{"compound": "orthorhombic Ti2GeO6", "space_group": "C222, orthorhombic", "system": "uniaxial ε_[100] = +2.4%, ε⊥ = 0", "method": "PBEsol", "static εr": 7.2}
{"compound": "orthorhombic ScPb2NbO6", "space_group": "Amm2, orthorhombic", "system": "ε_biax = +1% in the (001) plane", "method": "PBEsol", "static εr": 53.7}
{"compound": "tetragonal SrFCl", "space_group": "P4/nmm, tetragonal", "system": "with the lattice vectors of SrFBr", "method": "PBE", "static εr": 14.3, "experiment": "unstrained SrFCl (P4/nmm): static permittivity = 8.2 (in the basal plane)"}
{"compound": "MgZnPI", "space_group": "P3m1", "system": "at 2 GPa", "method": "PBEsol", "remark": "doubtful", "static εr": 12.5}
{"compound": "beta-SiC", "system": "uniaxial strain ∥ [001]: +2.4%", "method": "PBEsol", "static εr": 10.5, "experiment": "unstrained SiC (3C, F-43m): static permittivity = 9.7 (300 K)"}
{"compound": "cubic AlN", "space_group": "Fm-3m, cubic", "method": "PBEsol", "static εr": 18.1, "experiment": "AlN (wurtzite, P63mc): static permittivity = 8.5 (approximate)"}
{"compound": "MgSiO3", "space_group": "R3c", "system": "-1.5% uniaxial strain along [0001]", "method": "PBE", "static εr": 13.9, "experiment": "unstrained MgSiO3 (phase not stated): static permittivity = 6 (ceramic, at 1 MHz)"}
{"compound": "tetragonal YPaO4", "space_group": "I41/amd, tetragonal", "system": "ε_biax = +3% in the (001) plane", "method": "r2SCAN", "static εr": 27.1}
{"compound": "Mg2ZnO3", "space_group": "P-3m1", "system": "+2% biaxial strain in the (0001) plane", "method": "PBEsol", "static εr": 8.8}
{"compound": "cubic CaCl2", "space_group": "Fm-3m, cubic", "system": "ε_biax = +1% in the (001) plane", "method": "PBEsol", "static εr": 10.4, "experiment": "unstrained CaCl2 (deformed rutile, Pnnm): static permittivity = 10.5"}
{"compound": "tetragonal ordered AlP0.25Sb0.25As0.5", "space_group": "I-4, tetragonal", "system": "ε_biax = +2.4% in the (001) plane", "method": "PBEsol", "remark": "doubtful", "static εr": 12.4}
{"compound": "Zn2SSe", "space_group": "R3m", "method": "PBE", "remark": "doubtful", "static εr": 10.1}